Compound; Space group; Case; Functional; Remark; Result; experiment
ZrTiC2; R-3m; -; r²SCAN; -; ΔE_f -0.9 eV atom⁻¹; -
tetragonal Hg4BeSe5; I-4, no. 82; -; HSE; -; "computed direct band gap 0.62 eV; computed E_g (with SOC) 0.50 eV"; -
orthorhombic YCu5Si3; Cmcm, no. 63; -; r²SCAN; -; ΔE_f -0.3 eV atom⁻¹; -
MgIn2Te4; I-4; -; r2SCAN+rVV10, without spin-orbit coupling, over all directions; -; average electron effective mass 0.21 m_0; -
YZr4N4; Cm; -; r2SCAN+rVV10; -; density of states at the Fermi level 0.397 per eV per atom; -
monoclinic Sr2Pd2Si; C2/c, no. 15; -; r2SCAN+rVV10; -; ΔE_f -0.7 eV atom⁻¹; -
Hf3Se4; I4132; (100) surface; r2SCAN+rVV10; perhaps lowered by a distortion; surface energy γ 0.6 J m⁻²; -
V2GaC MAX phase; -; neutral C monovacancy, C-rich limit; r²SCAN; -; formation energy 2.5 eV; -
rhombohedral Ba3MoN3; R-3, no. 148; (0001) surface; r²SCAN; -; work function Φ 2.4 eV; -
10H-SiC; P3m1, no. 156; (11-21) surface; r2SCAN+rVV10; may be polar; surface energy γ 3.5 J m⁻²; SiC (hexagonal, P63mc): mean surface energy 3 J/m²
orthorhombic NiRu5Al6; Immm, no. 71; -; r²SCAN; -; total magnetic moment per atom 0.0 Bohr magnetons per atom; -
YbVO3; P-1; -; r2SCAN+U; -; "maximum local magnetic moment 1.41 Bohr magnetons; μ_0M_s 0.21 T; unsigned degree of spin polarisation at E_F 100 %"; YbVO3 (Pnma): ordered moment 1.37 μB (for V, 1.5 K, neutron powder diffraction)